Simulation summary

Bi2Cu4AgNi5 [Cm, no. 8]
functional: optB88-vdW
calculated band gap E_g: 0.0 eV

BF2 [Fm-3m, no. 225]
functional: r2SCAN+rVV10
calculated band gap E_g: 0.0 eV

Ti9O17 [P-1], -2% biaxial strain in the (010) plane
functional: HISS
calculated band gap E_g: 0.0 eV

Pt2CoFe [P4/mmm, no. 123], using the MoCoPt2 cell parameters
functional: PBEsol+DMFT
calculated band gap E_g: 0.0 eV

zinc gallium sulfide [Fd-3m, no. 227]
functional: GW (G₀W₀@PBEsol)
calculated band gap E_g: 2.3 eV

Ca2WTiO6 [C2/m]
functional: HSE06 hybrid DFT
calculated band gap E_g: 0.0 eV

Ga2In2PSb3 [P3m1, no. 156], biaxially strained by -2.4% in the (0001) plane
functional: LDA (VWN)
calculated band gap E_g: 0.0 eV

PtLi4O4 [I4/m, no. 87]
functional: HSE06 hybrid DFT
remark: doubtful: it relaxed to a cell whose proportions differ from the given one's by over 8%
calculated band gap E_g: 0.7 eV

TiCs2Br4I2 [C2/m, no. 12], using the Rb2TiBr4I2 cell parameters
functional: DFT-LDA
calculated band gap E_g: 1.0 eV
expt.: unstrained TiCs2Br4I2 (alloy, Fm-3m): optical gap 1.13 eV (indirect optical onset)

C8H4N2S2 [P21/c], at 4.5 GPa
functional: HSE06+D3
calculated band gap E_g: 3.5 eV

AlCu3Nb [Cmcm, no. 63], uniaxially strained by +1.5% along [001]
functional: HSE06 hybrid DFT
calculated band gap E_g: 0.0 eV

Fe6PtPd [Fm-3m]
functional: mBEEF
calculated band gap E_g: 0.0 eV

LaYIr2Zn [Pmmn], at 1.5 GPa
functional: DFT (PBEsol)
calculated band gap E_g: 0.0 eV

InBN2 [P3m1, no. 156], using the GaBN2 cell parameters
functional: HSE06 hybrid DFT
calculated band gap E_g: 2.8 eV

Ni2BC [Cc, no. 9]
functional: DFT (PBEsol)
calculated band gap E_g: 0.0 eV

zinc blende magnesium selenide [F-43m, no. 216]
functional: HSE06 hybrid DFT
calculated band gap E_g: 3.6 eV
expt.: band gap 4.05 eV (zinc blende, 300 K)

Cd2PbSSe2 [P3m1, no. 156], using the PbGe2SSe2 cell parameters
functional: mBEEF
calculated band gap E_g: 0.5 eV

SnNa2I4 [Cmmm, no. 65]
functional: HSE06 hybrid DFT
calculated band gap E_g: 3.0 eV

Bi2NiSc [P4/nmm, no. 129]
functional: DFT (PBEsol)
calculated band gap E_g: 0.0 eV

Al2SeS [P2_1/m, no. 11]
functional: r2SCAN+D3(BJ)
calculated band gap E_g: 1.6 eV

Cu4Ti3SiGe [P-6, no. 174]
functional: DFT (PBEsol)
calculated band gap E_g: 0.0 eV

AgSr2LiP2 [Pmma, no. 51]
functional: TASK
calculated band gap E_g: 1.2 eV

Al5PdY [P4/mmm, no. 123]
functional: DFT-LDA
calculated band gap E_g: 0.0 eV

Hg2Zn2SSe3 [P3m1, no. 156]
functional: HSE06 hybrid DFT
calculated band gap E_g: 0.8 eV